ZrTaNiSi3 (space group Amm2) by PBEsol → lowest optical phonon at the zone centre (negative if imaginary) 128.0 cm⁻¹
Ba2OsBiO6 (space group R-3), -1.5% axial strain in the [1-100] direction by HSE06 (remark: not the ground state; doubtful: the cells may differ in a second way, such as a distortion that only some of them made, so their differences needn't come from the stated change) → energy relative to the unstrained cell 0.113 meV/atom, uniaxial stress, positive in tension -0.550 GPa
BaAg2O2 (space group I41/amd) by r²SCAN (remark: without LO-TO splitting) → highest zone-center phonon frequency 518 cm⁻¹
LiLuPtSn (space group F-43m) by SG4 → lowest optical phonon at the zone centre (negative if imaginary) 126.8 cm⁻¹, mean electronic relative permittivity 18.84, long-wavelength refractive index (mean over directions) 4.341, birefringence (extraordinary less ordinary index) 0.000
Ta2TiB6 (space group P6/mmm) by WC → volume 9 Å³ per atom
rhombohedral WS2, (0001) plane strained biaxially by +4.5% by r2SCAN+rVV10 → volume 19 Å³ per atom [lab value: unstrained WS2 (R3m): volume = 17.74 Å³/atom (diffraction)]
PdNiAgSn (space group I-4m2) by PBEsol → volume 15 Å³ per atom
Al4BP5 (space group R3m) by MN15-L → calculated smallest direct gap 1.876 eV
NiAu2CuSn2 (space group Immm), +1.5% uniaxial strain along [001] by OFR2 → density of states within about 0.2 eV of the Fermi level 0.431 states/eV per atom
LuMo5 (space group P4/mmm), +0.5% axial strain in the [100] direction by r²SCAN → lattice constant c 10.05 Å, density 10.66 g/cm³, mean distance to the nearest neighbour 2.749 Å, shortest distance from Mo to its first shell of neighbours 2.686 Å, longest distance from Mo to its first shell of neighbours 3.196 Å, mean transverse strain -0.132 %
Sc3Te2Se (space group P-3m1) by r²SCAN → lowest optical phonon at the zone centre (negative if imaginary) 95.68 cm⁻¹
La2AlCd (space group P4/mmm) by HISS → lowest optical phonon at the zone centre (negative if imaginary) 80.91 cm⁻¹
HfSiGe2O8 (space group C2/m) by PBEsol → volume 10 Å³ per atom
YPd2Ge2 (space group I4/mmm) by r²SCAN → density of states within about 0.2 eV of the Fermi level 0.477 states/eV per atom
orthorhombic tridymite (SiO2) (space group C2221) by r2SCAN+rVV10 → volume 14 Å³ per atom [lab value: volume = 15.08 Å³/atom (diffraction)]
Ba2CuO3 (space group Immm), +0.5% uniaxial strain along [001] by r²SCAN → density of states within about 0.2 eV of the Fermi level 0.115 states/eV per atom, energy relative to the unstrained cell 0.175 meV/atom, uniaxial stress, positive in tension 0.632 GPa
ZrPt2 (space group Immm) by PET-MAD-S 1.6 (machine-learned potential) → volume 18 Å³ per atom
wolframite-type NiMoO4, +2.4% strain along the [100] axis, no transverse cell relaxation by r²SCAN (remark: not the ground state) → calculated band gap 1.4 eV [lab value: unstrained NiMoO4 (P2/c): band gap = 1.7 eV (polycrystal, 295 K, optical reflectance edge)]
CdPbGeO4 (space group Pmc21) by AM05 → density of states within about 0.4 eV of the Fermi level 0.124 states/eV per atom
GaAl2P2As (space group Imm2) by mBEEF → calculated band gap 2.0 eV
KAgO2 (space group C2/m) by SCAN → formation energy -0.9 eV per atom
Al4C2SSe (space group I-4) by PBEsol → hole mass (harmonic mean over directions) 0.433 m_e, shear modulus (Hill average) 63.56 GPa, Young's modulus (Hill average) 160.2 GPa, elastic constant C11 169.3 GPa, elastic constant C12 78.73 GPa
CdZn5S3Te3 (space group P3m1) by r²SCAN → calculated smallest direct gap 0.150 eV
Ti2NbZn3 (space group P4/mmm) by r²SCAN → formation energy -0.2 eV per atom